Computed values

- V4Cr in I4/m: DFT-PBEsol atomic volume 12.5 Å3/atom
- BaAu2Ga2 in I4/mmm, +2.25% [001] uniaxial strain: DFT (LDA) atomic volume 22.0 Å3/atom
- HfIn3N4 in Pm-3m: TPSS atomic volume 12.9 Å3/atom
- Au2ZrP2 in P-3m1: WC atomic volume 18.0 Å3/atom
- CdTl4P4S in R3m, external pressure of 1.5 GPa: BEEF-vdW atomic volume 27.9 Å3/atom
- SrMgZn2Ge2 in P-3m1: DFT-PBEsol atomic volume 20.2 Å3/atom
- Ba2La2O2SeS2 in C2/m: DFT-HSE06 atomic volume 27.3 Å3/atom
- Ti3WAl4 in C2/m: BEEF-vdW atomic volume 15.8 Å3/atom
- Mg2Pd2Zn in Immm: DFT-HSE06 atomic volume 17.3 Å3/atom
- InAl3P2SbAs in Amm2, external pressure of 6 GPa: PET-MAD-S 1.6 (machine-learned potential) atomic volume 22.5 Å3/atom
- LaHfAu2Ga2 in P-6m2: DFT-r2SCAN atomic volume 20.9 Å3/atom
- BeZn3Se4 in I-42m: PBEsol+D3(BJ) atomic volume 20.3 Å3/atom
- MgIn2GeN4 in I-42m: PET-MAD-S 1.6 (machine-learned potential) atomic volume 13.6 Å3/atom
- YSbO4 in I4_1/a: DFT-PBEsol atomic volume 12.4 Å3/atom
- CsKCd2As2 in P-3m1: DFT-r2SCAN atomic volume 32.5 Å3/atom
- Rh2ZnMg in P4/mmm: DFT (LDA) atomic volume 13.5 Å3/atom
- Ca2Au in Cmce, +0.5% [100] uniaxial strain: PET-OMat-S (machine-learned potential) atomic volume 34.5 Å3/atom
- titanium ditelluride in P6_3mc, (0001) in-plane biaxial strain of +1.5%: rVV10 atomic volume 28.9 Å3/atom [measured: unstrained TiTe2 (P-3m1): volume 26.76 Å³/atom (diffraction)]
- Ga4SeS3Te2 in Cm: DFT-r2SCAN atomic volume 26.8 Å3/atom
- Sn2Ge2SSe3 in Pm, (001) in-plane biaxial strain of +1%: rev-vdW-DF2 atomic volume 26.3 Å3/atom
- Sn2SeS3 in R-3m: rVV10 atomic volume 25.0 Å3/atom
- LiBiOSe in P4/nmm, -0.75% biaxial strain in the (001) plane: DFT-PBEsol atomic volume 17.3 Å3/atom
- Ba3SrO4 in Pm-3m: DFT (LDA) atomic volume 19.3 Å3/atom
- BaCa2PSb in P4mm: PET-MAD-S 1.6 (machine-learned potential) atomic volume 37.9 Å3/atom
- BeZn5SSe5 in Pm, external pressure of 1.5 GPa: DFT-PBEsol atomic volume 20.4 Å3/atom
- Sr2Ca2Cd2P2BiSb in Cm: DFT-r2SCAN atomic volume 28.9 Å3/atom
- Cd3Hg3Se5Te in P3m1, -1% biaxial strain in the (10-10) plane: DFT (LDA) atomic volume 28.5 Å3/atom
- La6Te4SO in C2/m, external pressure of 2 GPa: DFT-r2SCAN atomic volume 28.6 Å3/atom
- Li2HgSnSeTe3 in Cm: DFT-r2SCAN atomic volume 31.2 Å3/atom
- HfZrZnIn in I4/mmm, external pressure of 5 GPa: DFT-PBEsol atomic volume 18.5 Å3/atom
- YBiCu2O4 in P-3m1, 1 + 1 superlattice: DFT-PBEsol atomic volume 16.0 Å3/atom
- Ti3Zn2Cd in Cmmm: DFT-r2SCAN (remark: doubtful) atomic volume 16.5 Å3/atom